Simulation summary

cesium bismuth telluride (CsBi₄Te₆) [C2/m] by r²SCAN+D4 → calculated band gap 0.58 eV; vs measured: band gap 0.1 eV (approximate value)
BaSO4 [Pnma] by revPBE+D3 → rigidity modulus μ of the isotropic aggregate 18.5 GPa, Young's modulus of a randomly oriented polycrystal 49.4 GPa, isotropic Poisson's ratio 0.340, C11 84.9 GPa, C12 44.8 GPa, C13 31.9 GPa; vs measured: shear modulus 22.8 GPa (barite), Young's modulus 57.8 GPa (barite, polycrystal, natural massive barite), Poisson's ratio 0.32 (barite)
lead copper oxide (PbCu₂O₂) [C2/c] by SCAN → ΔEf -0.75 eV atom⁻¹
MgCu₂SiS₄ [Pmn2₁], at the r2SCAN geometry by CAM-B3LYP → calculated band gap 5.97 eV; vs measured: band gap 3.2 eV (orthorhombic)
α-AgGaO2 [R-3m] by LDA → rigidity modulus μ of the isotropic aggregate 54.5 GPa, Young's modulus of a randomly oriented polycrystal 148 GPa, isotropic Poisson's ratio 0.358, C11 269 GPa, C12 99.9 GPa, C13 97.2 GPa
strontium pyroniobate (Sr₂Nb₂O₇) [Cmc2₁] by RPBE (remark: of the electrons alone, at long wavelengths) → refractive index (RI) 2.11, birefringence Δn 0.166; vs measured: refractive index 2.16 (at 589 nm, middle principal value)
intermetallic Sc₅Ga₃ [P6₃/mcm] by PBE → atomic volume 21.2 Å³/atom
fcc platinum by r²SCAN → bulk elastic modulus 272 GPa; vs measured: bulk modulus 278.3 GPa (298 K, isothermal)
EuMnO3 [Pnma] by vdW-DF-cx → ΔEf -2.59 eV atom⁻¹
intermetallic Ti₂Ga [P6₃/mmc] by optB86b-vdW → Ti spin magnetic moment ms 0.00 μ_B
defect chalcopyrite HgGa2Se4 [I-4] by r²SCAN+rVV10, corrected for spin-orbit coupling → ΔEf -0.60 eV atom⁻¹
BaMn2Sb2 [I4/mmm] by r²SCAN+D4 → Mn spin magnetic moment ms 4.13 μ_B; vs measured: ordered moment 3.83 μB (tetragonal ThCr2Si2-type, single crystal, for Mn, 6 K, single-crystal neutron diffraction)
pyrochlore yttrium dititanate by RPBE → NAC-corrected ω_max at Γ 732 cm^-1
cubic elpasolite MnKCs₂F₆ by rev-vdW-DF2 → Mn spin magnetic moment ms 3.17 μ_B
cesium copper iodide (Cs₃Cu₂I₅) [Pnma] by AM05 → unit cell dimension a 10.350 Å, cell length b 11.749 Å, cell parameter along the c axis 14.621 Å; vs measured: a = 10.147, b = 11.675, c = 14.386 Å (diffraction, on the paper's own axes)
Ca4PrO(BO3)3 [Cm] by r²SCAN → unit cell dimension a 8.139 Å, cell length b 16.001 Å, cell parameter along the c axis 3.617 Å, lattice angle β 101.40 deg; vs measured: a = 8.135, b = 16.067, c = 3.602 Å (295 K, powder XRD, on the paper's own axes)
MAX-phase V₂GeC by rVV10 (remark: without LO-TO splitting) → ω_max(Γ) 656 cm^-1
rock-salt potassium chloride [Fm-3m] by vdW-DF3-opt2 → unit cell dimension a 6.223 Å; vs measured: a = 6.29 Å (face-centered cubic, powder)
galena (lead sulfide) by AM05 (remark: without LO-TO splitting) → ω_max(Γ) 59 cm^-1; vs measured: highest zone-centre phonon 65 cm⁻¹ (at 300 K)
zinc-blende boron antimonide by vdW-DF-cx → ΔEf 0.35 eV atom⁻¹
chromium diantimonide (CrSb₂) [Pnnm] by PBEsol → unit cell dimension a 5.960 Å, cell length b 6.792 Å, cell parameter along the c axis 3.244 Å; vs measured: a = 6.028, b = 6.874, c = 3.272 Å (powder, on the paper's own axes)
CsCl-type CuY by vdW-DF-cx → unit cell dimension a 3.442 Å; vs measured: a = 3.476 Å (CsCl type, 298 K)
zinc-blende indium phosphide by revPBE+D3 → frequency of the q = 0 transverse optical mode 302 cm^-1; vs measured: zone-centre TO phonon 303.7 cm⁻¹ (bulk reference value)
zabuyelite (lithium carbonate) [C2/c] by SCAN → atomic volume 9.6 Å³/atom; vs measured: volume 9.88 Å³/atom (diffraction)
InBa₃S₄Cl [I4/mcm] by revPBE+D3 → atomic volume 27.5 Å³/atom; vs measured: volume 27.93 Å³/atom (296 K, diffraction)
indium hydroxide (In(OH)₃) [R-3] by r²SCAN+rVV10 → ΔEf -1.41 eV atom⁻¹; vs measured: In(OH)3 (Im-3): formation enthalpy -895 kJ/mol (298 K)
fluorite-type titanium hydride by B3LYP → unit cell dimension a 4.424 Å; vs measured: a = 4.447 Å (fcc, made under electron beam, 0.4 Mrad/s, X-ray diffraction)
L21 SnCuRh₂ by PBE → ΔEf -0.33 eV atom⁻¹
lanthanum lutetium selenide (La₃LuSe₆) [Pnnm] by vdW-DF3-opt2 → atomic volume 26.8 Å³/atom; vs measured: volume 26.68 Å³/atom (193 K, diffraction)
wurtzite CdS [P63mc] by optB88-vdW → unit cell dimension a 4.178 Å, cell parameter along the c axis 6.811 Å; vs measured: a = 4.135 Å (300 K)
α-pentatantalum trisilicide by HSE06 → ΔEf -0.74 eV atom⁻¹; vs measured: formation enthalpy -419.2 kJ/mol, or -0.5431 eV/atom (powder, Knudsen effusion or EMF measurements)
srebrodolskite (dicalcium ferrite) by vdW-DF2 → ΔEf -2.44 eV atom⁻¹; vs measured: formation enthalpy -2124.2 kJ/mol (298 K)